First-principles data

| formula | space group | system | functional | result | observed |
|---|---|---|---|---|---|
| PbCdSeTe | R3m | +1.6% uniaxial strain along [0001], other dimensions held | PBEsol0 | calculated VBM–CBM gap 1.10 eV | - |
| Ge1 Sn1 | F-43m, no. 216 | - | PBE | incompressibility 46 GPa | - |
| Al4 N5 Y1 | R-3m, no. 166 | - | SevenNet-0 (machine-learned potential) | minimum optical phonon frequency ω_min at the Γ point (imaginary modes negative) 110.4 cm⁻¹ | - |
| scandium niobate (ScNbO4) | P21/c, no. 14 | - | PBE | calculated minimum direct energy gap 2.357 eV | ScNbO4 (P2/c): optical gap 4.8 eV (from a fit with excitons, not a Tauc plot, at room temperature, by diffuse reflectance, on a powder) |